DFT results

formula & space group & case & theory & remark & result & expt. \\
\hline
MoPt & #51 & - & r²SCAN & - & a 4.4761 angstrom; lattice constant b 2.7304 angstrom; cell length c 4.9521 angstrom & a = 4.475, b = 2.729, c = 4.914 Å (on the paper's own axes) \\
wurtzite gallium mononitride & #186 & ruthenium dopant on a gallium site (RuGa), overall spin moment 1 μB when the defect charge is 0, 2 μB when it is -1, metastable arrangement when it is -1 & DD-r2SCAN & a lower electronic state was found; such values missed their lab check & reorganization energy in charge state 0, from the optimized geometry of charge state -1 0.66 eV; Huang–Rhys S of the final charge state 0 after a vertical transition at the geometry of charge state -1 16; effective phonon energy at charge 0, 0/-1 configuration coordinate 35 meV; reorganization energy in charge state -1, from the optimized geometry of charge state 0 0.64 eV; Huang–Rhys S of the final charge state -1 after a vertical transition at the geometry of charge state 0 16; effective phonon energy at charge -1, 0/-1 configuration coordinate 34 meV & - \\
bixbyite In2O3 & Ia-3 & Al on In's site, charge +1, spin 1/2, on the In site with 6 O at a mean 2.19 Å, about C2 symmetry, nucleus: In with 5 O at 2.11 to 2.19 Å, 2.53 Å from the atom with the most spin, mean of 2 alike & PBEsol on HSE06 geometries & - & indium-115 quadrupole coupling constant eQV_zz/h -128 MHz; ∫(ρ↑ − ρ↓) dV over the atom's Voronoi cell 0.004 electrons & - \\
amorphous-phase InGaZnO$_{4}$ & - & O atom (bonded to 2 Ga and 2 Zn; 2.48 Å from the defect) at interstitial H (charge -1; as H on metal; nearest metals In at 2.1 Å, In at 2.1 Å, Zn at 2.7 Å, Ga at 2.7 Å and In at 2.7 Å) & LAK on r2SCAN geometries & such values missed their lab check; a learned potential made the glass; usually not the lowest form at this charge & C_Q(¹⁷O) -3.35 MHz & - \\
single gas-phase pair of neutral Li and Y atoms & - & lowest-lying state found, measured from the free-atom dissociation limit & scalar-relativistic MP2 & not checked against measurements & energy relative to the separated atoms at R = 0.8 Å 73.38 eV; energy relative to the separated atoms at R = 0.9 Å 49.34 eV; energy relative to the separated atoms at R = 1 Å 33.32 eV; energy relative to the separated atoms at R = 1.1 Å 22.52 eV; energy relative to the separated atoms at R = 1.2 Å 15.30 eV; energy relative to the separated atoms at R = 1.8 Å 2.226 eV & - \\
Si & Fd-3m & ordered alloy with As on 1 of 32 Si sites, neutral Si31As cell of symmetry I-43m, in shear on (111) along [11-2], other stresses relaxed & r²SCAN & - & strain energy at 42% shear strain 346.5 meV per atom; strain energy at 45.5% shear strain 386.9 meV per atom & - \\
amorphous Si3N4 with 4.3 NH2 and 4.3 NH per nm² & - & MoCl5 adsorbed on a full inhibitor layer of 1,2-ethanedithiol (bound by ethanedithiol + NH2* → C2H5S2* + NH3; 3.4 per nm²), less one molecule per cell,, 1.16 nm² cell & r2SCAN+rVV10 & not checked against measurements; one patch of a glass that a learned potential made; the reference layer relaxed to a lower form; the slab has a lower form & energy of molecular adsorption, with negative values meaning bound -1.33 eV & - \\
short-circuited NiSi$_{2}$(111)/Al$_{0.75}$Y$_{0.25}$N(0001)/NiSi$_{2}$(111) capacitor with a wurtzite film and Si-terminated electrodes & - & 8 cation planes thick, ordered alloy with zigzag chains of the rarer cation, fluorite-type NiSi2 strained to fit the film, abrupt single-domain model & r2SCAN+rVV10 & not checked against measurements & electrode ε$_{2}$ (lower principal value, matched to film, tensile +) -2.2 %; algebraically larger principal strain of the electrode made commensurate with the film (compression negative) 1.6 % & - \\
[Sc(OH)$_{4}$(H$_{2}$O)$_{2}$]- in aqueous media & - & distorted octahedral coordination, spin singlet & ωB97M-V/SMD//B3LYP-D4 with no outer waters & - & highest occupied molecular orbital (HOMO) energy -9.897 eV; lowest unoccupied MO energy (orbital may be spatially diffuse) 0.660 eV; implicit solvation energy -364.2 kJ mol⁻¹; dipole moment relative to the centre of mass 12.79 D & - \\
the aqueous oxidation of the Ge-Ge bond of GeH(GeH3)(SiH3)-GeH3 (a cluster model of SiGe) by HO2⁻ & - & 3 further explicit waters, etchant at 1 mol/L, one-step oxidation & ωB97M-V/SMD//B3LYP-D4 & this method missed its lab check & relative Gibbs energy of the pre-reactive complex (25 °C, separated reactants as zero) 15.1 kJ mol⁻¹; ΔG$_{PC}$ relative to isolated reactants (T = 25 °C) -309.9 kJ mol⁻¹ & - \\
trimethylsilylated α-cristobalite SiO$_{2}$(101) with 2.4 OSiMe3 and 2.4 OH per nm² & - & etch step (*O)Si(CH3)3 + HCl(g) → (*O)SiCl(CH3)2 + CH4(g) (HCl replacing CH3), in-plane supercell area: 1.63 nm2 & r2SCAN+rVV10 & - & atomic charge of the reacting Si atom at the transition state from Bader analysis 2.98 e; atomic charge of the reacting C atom at the transition state from Bader analysis -0.44 e; atomic charge of the reacting Cl atom at the transition state from Bader analysis -0.71 e; atomic charge of the reacting H atom at the transition state from Bader analysis 0.17 e & - \\
free-standing ZrO$_{2}$ slab (parent phase: polar orthorhombic Pca21, orientation: (111), cation layers: 2) & - & P$_{s}$ along c, 1 × (F⁻ adsorbed on the + face, F replacing O on the − face) per cell of area 46 Å² & r2SCAN+rVV10 & not checked against measurements & γ$_{surf}$ (mean of both faces, relative to the crystal and free HF and H2O at 0 K) 0.96 J m-2; formation energy relative to bulk monoclinic P21/c and gas-phase HF and H$_{2}$O at 0 K 724.0 meV per cation; bulk energy difference ΔE, parent phase minus monoclinic (P21/c) phase 34.8 meV per cation; ΔE$_{rxn}$ per surface charge pair for bare slab + HF → modified slab + H$_{2}$O -2.782 eV; vacuum level difference between the polar faces (positive minus negative) 0.57 eV; change in ionization potential relative to the bare film (from the bulk VBM, averaged over both surfaces) 0.24 eV & - \\
amorphous mixed oxide of indium, gallium and zinc in the atomic proportions 4:1:1 & - & In atom (neighbours O at 2.02, 2.06, 2.08 and 2.09 Å; nearest metal Ga at 3.24 Å), defect-free, melt-quenched sample 4 & r2SCAN ΔSCF & not checked against measurements; a learned potential made the glass & indium 3d core-level binding energy minus its mean value in the film without defects 0.39 eV & - \\
Si solute atom in the Σ9 (221)/[1$\bar{1}$0] symmetric tilt GB of face-centred cubic Ir & - & substitutional at the most compressed Ir site, one solute per 0.89 nm² & r²SCAN & this method missed its lab check & segregation energy relative to a substitutional site in bulk Ir (negative = favorable segregation) -0.04 eV & - \\
an isolated pair of neutral Co and Cd atoms & - & lowest electronic state found & scalar-relativistic r2SCAN & - & energy of the second-lowest electron configuration found relative to the lowest at r = 0.4 Å 0.40 eV; energy of the second-lowest electron configuration found relative to the lowest at r = 0.45 Å 0.09 eV; energy of the second-lowest electron configuration found relative to the lowest at r = 0.9 Å 0.55 eV; energy of the second-lowest electron configuration found relative to the lowest at r = 1 Å 0.14 eV; energy of the second-lowest electron configuration found relative to the lowest at r = 1.1 Å 0.06 eV; energy of the second-lowest electron configuration found relative to the lowest at r = 1.2 Å 0.31 eV & - \\
orthorhombic tricopper germanide & - & upper face (111), I along [10$\bar{1}$], single grain, diffuse surfaces (p = 0), lattice parameters with a less than b & r2SCAN + a Boltzmann size-effect model & not checked against measurements; its bulk resistivity comes from a calculation that missed its lab check & line resistivity at 295 K (5 nm CD, aspect ratio 1) 29.4 μΩ cm; line resistivity at 295 K (10 nm CD, aspect ratio 1) 18.3 μΩ cm; line resistivity at 295 K (20 nm CD, aspect ratio 1) 12.8 μΩ cm & - \\